Calculated properties

* HfZrTiN3 (I4mm): SevenNet-l3i5 (machine-learned potential) volume 11 Å³ per atom
* PaIr3 (Pm-3m), -2.4% biaxial strain in the (001) plane: PET-MAD-S 1.6 (machine-learned potential) volume 17 Å³ per atom; vs lab value: unstrained PaIr3 (Pm-3m): volume 16.57 Å³/atom (diffraction)
* ordered CdSe0.5Te0.5 (R3m, rhombohedral), +2% biaxial strain in the (0001) plane: bond-order (force field) volume 31 Å³ per atom
* ordered Mg0.375Cd0.125Zn0.5O (Pm, monoclinic): PBE volume 13 Å³ per atom
* TaVC2 (R-3m, rhombohedral), +1% biaxial strain in the (10-10) plane: PBE volume 10 Å³ per atom
* SnTaHfS6 (P3m1, trigonal), at 2 GPa: PBE+D3(BJ) volume 20 Å³ per atom
* ordered In0.5Ga0.5Sb (Pmmn, orthorhombic), at 2 GPa: PBEsol volume 25 Å³ per atom
* ZrSc2As2S2 (Pmmm, orthorhombic), +3% biaxial strain in the (010) plane: SevenNet-l3i5 (machine-learned potential) volume 23 Å³ per atom
* barium iron niobate (P4/mmm, tetragonal): PBEsol volume 13 Å³ per atom
* Hg2MnS3 (I-4m2, tetragonal): PBEsol volume 23 Å³ per atom
* GaVS4 (Cmmm), at 7.5 GPa: PBEsol volume 17 Å³ per atom
* InBN2 (P3m1, trigonal): PBE volume 11 Å³ per atom
* strontium titanate (P63/mmc, hexagonal), +2.4% biaxial strain in the (0001) plane: PBE volume 13 Å³ per atom; vs lab value: unstrained SrTiO3 (Pm-3m): volume 11.85 Å³/atom (diffraction)
* gallium(II) sulfide (R3m, rhombohedral), +1.2% uniaxial strain along [0001]: PBE+D3(BJ) volume 22 Å³ per atom; vs lab value: unstrained GaS (P63/mmc): volume 21.57 Å³/atom (diffraction)
* ordered NbW0.5Mo0.5S4 (Pmm2, orthorhombic), +2% uniaxial strain along [100]: PBE+D3(BJ) volume 18 Å³ per atom
* VSSe (P3m1, trigonal): LDA (remark: doubtful) volume 17 Å³ per atom
* BaSrZrSnO6 (F-43m): MACE-MPA-0 (machine-learned potential) volume 15 Å³ per atom
* Au7V (Fm-3m, cubic): PET-OMat-S (machine-learned potential) volume 18 Å³ per atom
* Sn3Ni3Si (Cm, monoclinic): PBEsol volume 16 Å³ per atom
* ordered Zr0.25Ti0.75O2 (Immm, orthorhombic): r2SCAN volume 11 Å³ per atom
* galena (lead sulfide) (Fm-3m, cubic): PBEsol volume 26 Å³ per atom; vs lab value: volume 25.98 Å³/atom (200 K, diffraction)
* NbTiN2 (C2/m, monoclinic): r2SCAN volume 10 Å³ per atom
* goethite (HFeO2), +0.5% uniaxial strain along [100]: PBE volume 9 Å³ per atom; vs lab value: unstrained HFeO2 (Pnma): volume 8.55 Å³/atom (298 K, diffraction)
* Rh3Te8 (R-3), -2.25% uniaxial strain along [1-100]: PW91 volume 25 Å³ per atom
* MnLiF3 (R-3, rhombohedral): MACE-MPA-0 (machine-learned potential) (remark: not the ground state) volume 12 Å³ per atom
* LuAP (C2/m, monoclinic), at 6 GPa: PET-OMat-S+D3(BJ) (machine-learned potential) volume 11 Å³ per atom
* sodium germanate (Cmc21, orthorhombic): MACE-MPA-0 (machine-learned potential) volume 14 Å³ per atom; vs lab value: volume 13.78 Å³/atom (diffraction)
* FeMn3La4Si4 (Pmm2, orthorhombic), -1.5% biaxial strain in the (001) plane: PET-OMat-S (machine-learned potential) volume 21 Å³ per atom
* AlB2As3 (P3m1, trigonal), -0.8% biaxial strain in the (0001) plane: rVV10 volume 18 Å³ per atom
* Hf2Zr3CN4 (I4mm), -1% uniaxial strain along [110]: PBE volume 12 Å³ per atom
* ordered Si2.5Ge0.5C2 (I-4m2, tetragonal), +1.5% uniaxial strain along [001]: r2SCAN volume 12 Å³ per atom
* ordered Sr0.5Ca0.5TiO3 (P4/mmm, tetragonal), at 8 GPa: PBE volume 12 Å³ per atom